Simulation summary

When InGaAl₄P₂As₄ (Cm, monoclinic) (ε_biax = +1% in the (100) plane) is calculated with r2SCAN, the lattice constant a is 6.929 Å, the lattice constant b is 12.15 Å, the lattice constant c is 7.020 Å, the density is 3.902 g/cm³, the mean distance to the nearest neighbour is 2.423 Å and the shortest distance from In to its first shell of neighbours is 2.550 Å.
When Hg2Zn3S2Se3 (R3m) is calculated with r2SCAN, the lattice constant a is 4.056 Å, the lattice constant c is 50.47 Å, the density is 6.225 g/cm³ and the mean distance to the nearest neighbour is 2.445 Å.
We ran r2SCAN+D3(BJ) on 3R-MoS2 (R3m) and found that its lattice constant a is 3.171 Å, its lattice constant c is 18.40 Å, its density is 4.976 g/cm³, its mean distance to the nearest neighbour is 2.400 Å, its shortest distance from Mo to its first shell of neighbours is 2.400 Å and its longest distance from Mo to its first shell of neighbours is 2.401 Å. Experiment gives it a = 3.16, c = 18.45 Å (molybdenite-3R) and a density of 5.0098 g/cm³ (3R, single crystal).
When Sr₂GeO₄ (Ama2, orthorhombic) (ε_biax = -2% in the (010) plane) is calculated with r2SCAN, the lattice constant a is 7.757 Å, the lattice constant b is 9.617 Å, the lattice constant c is 5.763 Å, the density is 4.818 g/cm³, the mean distance to the nearest neighbour is 1.938 Å and the shortest distance from O to its first shell of neighbours is 1.753 Å.
When intermetallic Cd₃Ag (Cmmm, orthorhombic) is calculated with r2SCAN, the lattice constant a is 6.064 Å, the lattice constant b is 8.361 Å, the lattice constant c is 3.151 Å, the density is 9.253 g/cm³ and the mean distance to the nearest neighbour is 3.025 Å.
When tin sulfide (SnS₂) (R3̄m, rhombohedral) (ε_biax = +0.8% in the (0001) plane) is calculated with r2SCAN+D3(BJ), the lattice constant a is 3.689 Å, the lattice constant c is 53.28 Å, the density is 4.353 g/cm³, the mean distance to the nearest neighbour is 2.577 Å, the shortest distance from Sn to its first shell of neighbours is 2.577 Å and the longest distance from Sn to its first shell of neighbours is 2.577 Å. Experiment gives unstrained SnS2 (berndtite, P-3m1) a density of 4.5 g/cm³ (synthetic). Experiment gives unstrained SnS2 (rhombohedral R-3m) a = 3.64, c = 53 Å.
We ran r2SCAN on B2 RuAl and found that its lattice constant a is 2.982 Å, its density is 8.021 g/cm³, its mean distance to the nearest neighbour is 2.582 Å, its shortest distance from Al to its first shell of neighbours is 2.582 Å and its longest distance from Al to its first shell of neighbours is 2.582 Å. Experiment gives RuAl (Pm-3m) a = 2.992 Å (quoted from Fleischer et al.) and a density of 7.95 g/cm³ (B2).
When Ca2CuO3 (Immm) (+0.5% uniaxial strain along [001]) is calculated with r2SCAN, the lattice constant a is 3.245 Å, the lattice constant b is 3.777 Å, the lattice constant c is 12.16 Å, the density is 4.273 g/cm³, the mean distance to the nearest neighbour is 2.051 Å and the shortest distance from O to its first shell of neighbours is 1.888 Å. Measurements on Ca2CuO3 (Immm) find a = 3.259, b = 3.779, c = 12.239 Å (diffraction, on the paper's own axes). Measurements on unstrained Ca2CuO3 (Immm) find a density of 4.21 g/cm³ (single crystal, X-ray density).